How well do first-principles methods describe Sr2Cr2F10·H2O (Cmce)?

Volume. Measurements give 12.13 Å³/atom (295 K, diffraction). Calculations give 12.12 Å³/atom with r²SCAN+U.